First-principles data

We ran DFT-PBEsol on InS (Pnnm) (+3% uniaxial strain along [100]) (remark: doubtful: it relaxed to a cell whose proportions differ from the given one's by over 8%) and found that its volume per atom is 23.3 Å³/atom. As measured, unstrained InS (Pnnm) has a volume of 23.29 Å³/atom (diffraction).
We ran DFT-PBEsol on Li₂HCl (R-3m) (+2% biaxial strain in the (0001) plane) and found that its volume per atom is 13.2 Å³/atom.
When FePd₃Co₂ (Pmm2) (-0.5% uniaxial strain along [001]) is calculated with DFT-PBEsol, the volume per atom is 12.9 Å³/atom.
When Sb2Si3S9 (P63/m) (+2% biaxial strain in the (0001) plane) is calculated with PET-MAD-S 1.6+D3(BJ) (machine-learned potential), the volume per atom is 26.2 Å³/atom.
We ran DFT-HSE06 on CaTlSbBr₆ (P312) and found that its volume per atom is 38.5 Å³/atom.
When Nb8Cu (I4/mmm) is calculated with GFN1-xTB (tight binding), the volume per atom is 18.5 Å³/atom.
When Ni₂CoWMoSi₄ (C2) is calculated with DFT-r2SCAN, the volume per atom is 13.9 Å³/atom.
We ran DFT-r2SCAN on Ta2Pt2AlIn (P-4m2) and found that its volume per atom is 19.2 Å³/atom.